DFT results

crystal & symmetry & system & expt. & functional & result \\
\hline
KB2F7 & C2 & - & - & DFT-r2SCAN & formation energy -3.1 eV per atom \\
chalcopyrite zinc silicon diarsenide & - & - & - & DFT-r2SCAN & volume per atom 21 Å3/atom \\
ordered Hf0.5Ti0.5N & R-3m & - & - & derived from r2SCAN and from Eliashberg theory (on PBEsol's linear response) & μ₀H_c(0 K) 93 mT \\
LuB2C2 & P4/mbm & - & - & r2SCAN+rVV10 & solar-weighted absorptance of a planar surface 46 %; plasmonic quality factor −ε_1/ε_2 at 633 nm 0.00; 633 nm reflectivity 45 % \\
strontium monouranate & Pbcm & temperature: 300 & - & Boltzmann equation in PET-OMat, on a structure that the potential relaxed and DFT didn't & coherence (tunnelling) conductivity normalised to total κ_L at 300 K (BTE, MLIP force constants) 27 %; 4ph share of the total scattering rate of heat-carrying phonons at 300 K (phonon BTE with an ML potential) 14 %; phonon mean free path at 50% cumulative lattice thermal conductivity at 300 K (BTE, machine-learning potential) 2.8 nm \\
thortveitite-type magnesium diarsenate & - & - & - & DFT-r2SCAN & average electron effective mass 0.43 m_0 \\
beta-magnesium silver antimonide & P4/nmm & - & - & DFT-r2SCAN & crystallographic density D_x 6.34 g/cm^3; energy relative to competing phases 46 meV per atom; E_coh 2.62 eV per atom; density of states at the Fermi level 0.10 per eV per atom \\
La3NiN & Pnma & - & - & DFT-PBEsol & crystallographic density D_x 7.19 g/cm^3; density of states at the Fermi level 0.78 per eV per atom \\
ScTiNi2Si2 & P21/m & - & - & DFT-r2SCAN & solar-weighted absorptance of a planar surface 46 %; plasmonic quality factor −ε_1/ε_2 at 633 nm 0.00; 633 nm reflectivity 53 %; luminous transmittance in daylight (10 nm film) 24 %; ΔR between polarizations at 633 nm 12 points; ⟨ε_2^inter⟩ (λ = 800–2500 nm) 32.4 \\
BaNi2Ge & Pmmn & - & - & DFT-r2SCAN & largest atom-resolved magnetic moment 0.03 μB; saturation magnetization 0.03 T; unsigned degree of spin polarisation at E_F 12 % \\
cubic trisodium bismuthide & - & temperature: 300 & - & PET-OMAD, anharmonic (SCPH) (on a structure that the potential relaxed and DFT didn't) & static ω_min in the supercell (SCPH, ML potential, T = 300 K) 19 cm-1; static frequency of the softest cell-doubling mode at 300 K (SCPH, machine-learned potential) 26 cm-1; lowest static optical phonon frequency at Γ, if that mode is polar (SCPH, ML potential, 300 K) 74 cm-1; SCPH anharmonicity score at 300 K computed with a machine-learned interatomic potential 0.36; vibrational free energy at 300 K from SCPH with a machine-learned potential -63.2 meV per atom; onset temperature of phonon stability (SCPH, ML potential) 0.0 K \\
half-Heusler TiRhSb & F-43m & - & - & DFT-r2SCAN & ε_inf 17.21 \\
Re4Tc & R-3m & - & - & DFT-r2SCAN & volume per atom 15 Å3/atom \\
NaCu2S2 & Pnnm & - & - & r2SCAN+rVV10 & crystallographic density D_x 3.99 g/cm^3; energy relative to competing phases 61 meV per atom; E_coh 3.69 eV per atom; density of states at the Fermi level 0.42 per eV per atom \\
AgScSe2 & P3m1 & - & AgScSe2 (orthorhombic, AgErSe2 type, P212121): density = 5.33 g/cm³ (X-ray density) & r2SCAN+rVV10 & crystallographic density D_x 5.50 g/cm^3; energy relative to competing phases 38 meV per atom; E_coh 4.44 eV per atom \\
Pb2(C2O4)Cl2 & C2/m & - & - & DFT-r2SCAN & formation energy -1.3 eV per atom \\
half-Heusler NiZnSb & - & - & - & DFT-r2SCAN & phonon-limited resistivity at 300 K along the most conductive direction (r2SCAN) 7.72 μΩ-cm; ρ_max/ρ_min over crystal directions in r2SCAN 1; ρ_ph(77 K) from Ziman's resistivity formula 1.28 μΩ-cm; r2SCAN relative temperature coefficient of the electron-phonon resistivity, d(ln ρ)/dT, at 300 K 0.36 % per K; r2SCAN Drude scattering time τ at 300 K 13.8 fs; plasma energy ħω_p (r2SCAN) 6.78 eV \\
CsRbAu2Cd & Imm2 & - & - & DFT-r2SCAN & formation energy -0.3 eV per atom \\
LuOs3B2 & P6/mmm & - & - & DFT-r2SCAN & magnetization M 0.0 μB/atom \\
hafnium carbodiimide & C2/c & - & - & DFT-r2SCAN & ε_inf 4.04; min ω_opt(Γ) 95 cm-1; ω_max(Γ) with LO–TO splitting 2292 cm-1 \\
Ru2BeSi & Fm-3m & - & - & linear response in PBEsol & electron-phonon interaction constant λ 0.42 \\
MgB & P63/mmc & - & - & DFT-PBEsol & smallest principal value of the phonon-limited resistivity tensor at 300 K 5.70 μΩ-cm; maximum-to-minimum directional resistivity ratio 1.90; ρ_ph(77 K) from Ziman's resistivity formula 0.30 μΩ-cm; phonon-limited TCR at 300 K 0.56 % per K; Drude relaxation time at 300 K 25.8 fs; plasma frequency (PBEsol) 5.30 eV \\
SrIn3 & Pm-3m & - & - & DFT-r2SCAN & volume per atom 28 Å3/atom \\
Rb2CaSnF6 & R-3 & - & - & DFT-r2SCAN & magnetization M 0.0 μB/atom \\
BTON & Pmc21 & - & - & r2SCAN+rVV10 & magnetization M 0.0 μB/atom \\
cesium tetrafluoroantimonate & P21 & - & - & DFT-r2SCAN & crystallographic density D_x 4.16 g/cm^3; energy relative to competing phases 29 meV per atom; E_coh 3.84 eV per atom \\
RaPbF4 & Cm & - & - & DFT-HSE06 & ε_inf 2.56; wavenumber of the softest optical phonon 24 cm-1; maximum vibrational wavenumber 336 cm-1 \\
KH4ClF4 & I41/a & - & - & the Bethe-Salpeter equation (on r2SCAN's bands, from G0W0's gap) & computed optical gap (first bright exciton, based on the G₀W₀ band gap) 8.38 eV \\
La2Ge & I4/mcm & - & - & DFT-PBE & formation energy -0.6 eV per atom \\
LaAgCdP2 & P3m1 & gap: HSE06, wavelength: 589, thickness: 500 & - & an independent-particle absorption spectrum (r2SCAN+rVV10, shifted to HSE06's gap) & computed offset of the absorption edge above E_g 0.50 eV; spread of the absorption onset energy E_onset between polarisations 0.18 eV; absorption coefficient at 589 nm 17.74 per μm; maximum theoretical power conversion efficiency (PCE) of a solar absorber layer 500 nm thick 19.2 %; n at 589 nm 5.19; optical anisotropy Δn (589 nm) 0.359 \\
ditantalum pentoxide & C2/m & - & Ta2O5 (Pmmm): volume = 12.73 Å³/atom (diffraction) & DFT-r2SCAN & volume per atom 14 Å3/atom \\
TiAu2Cd & Fm-3m & - & - & DFT-r2SCAN & magnetization M 0.0 μB/atom \\